First-principles data

formula; space group; expt.; theory; result
ZnBa₂I₄F₂; P4̄m2, tetragonal; -; r2SCAN meta-GGA; calculated least direct gap 2.97 eV
BiNa₆As; P4/nmm, tetragonal; -; r2SCAN+rVV10; calculated least direct gap 0.48 eV
BaK₄O₃; Imm2, orthorhombic; -; HSE06 hybrid DFT; "calculated least direct gap 2.99 eV; density 2.96 g/cm³; energy above competing phases 25 meV/atom"
CsCuCl₃O₄; Cmcm, orthorhombic; -; r2SCAN meta-GGA; calculated least direct gap 1.40 eV
AlLiCs₂F₆; R3̄m, rhombohedral; -; HSE06 hybrid DFT; calculated least direct gap 9.62 eV
OsInGa2; Pmn21; -; r2SCAN meta-GGA; calculated least direct gap 1.04 eV
Zn₂SrP₂; P3̄m1, trigonal; smallest direct gap = 1.89 eV (powder, diffuse reflectance); DFT (PBE); calculated least direct gap 0.85 eV
Sb₂O₆S; P2₁2₁2, orthorhombic; -; DFT (PBE); calculated least direct gap 4.10 eV
Cs₂SbBrCl₆; Fm3̄m, cubic; -; HSE06 hybrid DFT; calculated least direct gap 1.42 eV
chalcopyrite GaCuS₂; -; band gap = 2.53 eV (chalcopyrite, 298 K, direct), density = 4.35 g/cm³ (gallite, calculated from X-ray cell); r2SCANh; "calculated least direct gap 2.03 eV; density 4.41 g/cm³; energy above competing phases -97 meV/atom"
spinel Rh₂MgO₄; -; -; r2SCAN+U; calculated least direct gap 1.59 eV
VO; Cmcm, orthorhombic; -; r2SCAN+U; calculated least direct gap 2.43 eV
TlScCs₂H₆; Fm3̄m, cubic; -; HSE06 hybrid DFT; calculated least direct gap 3.02 eV
AlGaTe₂; Pmn2₁, orthorhombic; -; HSE06 hybrid DFT; calculated least direct gap 2.01 eV
Li2O2; Pnnm; Li2O2 (P63/mmc): optical gap = 3.0 eV (powder, 295 K, UV/Vis diffuse reflectance); HSE06 hybrid DFT; calculated least direct gap 5.78 eV
Ba2MnIF5; C2/m; -; HSE06 hybrid DFT; "calculated least direct gap 5.19 eV; density 5.02 g/cm³"
PtRbCsAs₂; Cmcm, orthorhombic; -; HSE06 hybrid DFT; calculated least direct gap 1.69 eV
BeSi₄As₂; I4₁/amd, tetragonal; -; HSE06 hybrid DFT; calculated least direct gap 1.16 eV
BiSCl; P3m1, trigonal; BiSCl (Pnma): band gap = 1.89 eV (experimental value quoted from Springer Materials); r2SCAN+D4; calculated least direct gap 2.01 eV
EuTiTaO6; P312; -; r2SCAN meta-GGA; calculated least direct gap 0.48 eV
Ti3Ni4Sb4; I-42m; -; HSE06 hybrid DFT; calculated least direct gap 1.21 eV
AgCs; P4̄3m, cubic; -; DFT (PBE); calculated least direct gap 0.62 eV
brannerite-type V₂CdO₆; C2/m, monoclinic; -; r2SCAN+rVV10; calculated least direct gap 2.56 eV
In₂MgNa₂S₅; R3m, rhombohedral; -; HSE06 hybrid DFT; calculated least direct gap 1.50 eV
IrIn₆O₁₂; R3̄, rhombohedral; -; r2SCAN meta-GGA; calculated least direct gap 0.89 eV
Cd(OH)2; P31m; -; HSE06 hybrid DFT; calculated least direct gap 3.46 eV
TeBr₂Cl₂; I4̄2m, tetragonal; -; HSE06 hybrid DFT; calculated least direct gap 3.62 eV
KAgS; P63/mmc; -; HSE06 hybrid DFT; calculated least direct gap 1.38 eV
ZnLiKCl₄; I222, orthorhombic; -; r2SCANh; "calculated least direct gap 6.31 eV; density 2.29 g/cm³; energy above competing phases 3 meV/atom"
TiZnLi₂O₄; P2/m, monoclinic; -; HSE06 hybrid DFT; "calculated least direct gap 3.46 eV; density 4.34 g/cm³; energy above competing phases 87 meV/atom"
BiKCs₂; F4̄3m, cubic; -; HSE06 hybrid DFT; calculated least direct gap 1.03 eV
Ca₂Tl₂O₅; Cmc2₁, orthorhombic; -; r2SCAN meta-GGA; calculated least direct gap 1.53 eV